* TiGaAl [P4/nmm]: DFT-PBEsol (remark: without LO-TO splitting) highest optical phonon frequency at Γ 372 cm^-1
* BeZn₃Te₄ [No. 115], biaxial ε∥ = +2.4%, (100) plane: DFT-PBEsol (remark: without LO-TO splitting) highest optical phonon frequency at Γ 446 cm^-1
* ZrCuSn [P63mc], +0.5% biaxial strain in the (0001) plane: DFT-PBEsol (remark: without LO-TO splitting) highest optical phonon frequency at Γ 213 cm^-1
* Ta2Pd [P4/nmm], +2.25% shear strain between [001] and [100]: DFT-PBEsol (remark: without LO-TO splitting) highest optical phonon frequency at Γ 192 cm^-1
* PbCdSn2Se4 [Pmmm]: N12 (remark: without LO-TO splitting) highest optical phonon frequency at Γ 140 cm^-1
* LaPt₅Al₂ [No. 139]: PET-OMat-S (machine-learned potential) (remark: without LO-TO splitting) highest optical phonon frequency at Γ 331 cm^-1
* Hg₃NCl₃ [No. 6]: PET-OMat-S (machine-learned potential) (remark: without LO-TO splitting) highest optical phonon frequency at Γ 517 cm^-1
* Ba₁₀LaMg [No. 139]: MACE-MPA-0 (machine-learned potential) (remark: doubtful: it relaxed to a cell whose proportions differ from the given one's by over 8%; without LO-TO splitting) highest optical phonon frequency at Γ 115 cm^-1
* SrCuAg [No. 187]: optB88-vdW (remark: without LO-TO splitting) highest optical phonon frequency at Γ 176 cm^-1
* InAl₂P₃ [No. 71]: HSE03 (remark: without LO-TO splitting) highest optical phonon frequency at Γ 325 cm^-1
* Co₂C [No. 58], biaxial ε∥ = -0.75%, (001) plane: hybrid DFT (HSE06) (remark: without LO-TO splitting) highest optical phonon frequency at Γ 679 cm^-1
* Au₂CrO₂ [No. 164]: hybrid DFT (HSE06) (remark: without LO-TO splitting) highest optical phonon frequency at Γ 602 cm^-1
* AgPbCl₃ [No. 6]: DFT (r2SCAN) (remark: without LO-TO splitting) highest optical phonon frequency at Γ 226 cm^-1
* ordered Ta₁.₅Nb₀.₅W [No. 123]: HISS (remark: without LO-TO splitting) highest optical phonon frequency at Γ 207 cm^-1
* Ge₂As₂O [No. 36]: SevenNet-l3i5 (machine-learned potential) (remark: without LO-TO splitting) highest optical phonon frequency at Γ 556 cm^-1
* SnTi3C2Ge2 [Pmm2]: SevenNet-0 (machine-learned potential) (remark: doubtful: it relaxed to a cell whose proportions differ from the given one's by over 8%; without LO-TO splitting) highest optical phonon frequency at Γ 664 cm^-1
* L10 AuCu [No. 123], under uniaxial strain of -2.4% in the [001] direction: HSE12 (remark: without LO-TO splitting) highest optical phonon frequency at Γ 189 cm^-1
* ordered Rb₀.₅Li₀.₅O₃ [No. 12]: DFT (r2SCAN) (remark: without LO-TO splitting) highest optical phonon frequency at Γ 1351 cm^-1
* Zn₂CdHgS₃Se [No. 6], biaxial ε∥ = +2.4%, (001) plane: hybrid DFT (HSE06) (remark: without LO-TO splitting) highest optical phonon frequency at Γ 298 cm^-1
* Sr4SbTe2Cl [I4/mmm], +2.4% biaxial strain in the (100) plane: DFT (r2SCAN) (remark: without LO-TO splitting) highest optical phonon frequency at Γ 145 cm^-1
* ZrTiCo₂Cu₂In₂ [No. 115], biaxial ε∥ = +1.6%, (110) plane: PET-MAD-S 1.6 (machine-learned potential) (remark: without LO-TO splitting) highest optical phonon frequency at Γ 234 cm^-1
* CdAgGaSe2S [P1]: PET-OMat-S (machine-learned potential) (remark: without LO-TO splitting) highest optical phonon frequency at Γ 338 cm^-1
* ZnPd₂Cu [No. 225]: DFT (r2SCAN) (remark: without LO-TO splitting) highest optical phonon frequency at Γ 210 cm^-1
* TiAuAl [No. 216]: EAM (force field) (remark: without LO-TO splitting) highest optical phonon frequency at Γ 191 cm^-1
* ordered SnS₁.₇₅Se₀.₂₅ [No. 160], under 6 GPa pressure: DFT-PBEsol (remark: without LO-TO splitting) highest optical phonon frequency at Γ 335 cm^-1
* BI₃ [No. 176], under 6 GPa pressure: r2SCAN+D3(BJ) (remark: without LO-TO splitting) highest optical phonon frequency at Γ 716 cm^-1
* scheelite-type BaMoO₄ [No. 88]: PET-OMAD-S (machine-learned potential) (remark: without LO-TO splitting) highest optical phonon frequency at Γ 877 cm^-1 [measured: highest zone-centre phonon 892 cm⁻¹ (spontaneous Raman)]
* ZnAlAsS [No. 160], +3% (101̄0) biaxial strain, out-of-plane dimension fixed: DFT (r2SCAN) (remark: without LO-TO splitting) highest optical phonon frequency at Γ 375 cm^-1
* Ir₅Pt₃ [No. 123]: PET-MAD-S 1.6 (machine-learned potential) (remark: without LO-TO splitting) highest optical phonon frequency at Γ 200 cm^-1
* CdSbI [No. 11]: rVV10 (remark: doubtful: differences from other cells or methods may come from unequal k-meshes, smearings or other settings; without LO-TO splitting) highest optical phonon frequency at Γ 173 cm^-1
* LaCoAs [No. 109], at the lattice parameters of LaRhAs: SevenNet-l3i5 (machine-learned potential) (remark: without LO-TO splitting) highest optical phonon frequency at Γ 173 cm^-1
* BeHgCdSe₃ [No. 44]: SevenNet-0 (machine-learned potential) (remark: without LO-TO splitting) highest optical phonon frequency at Γ 485 cm^-1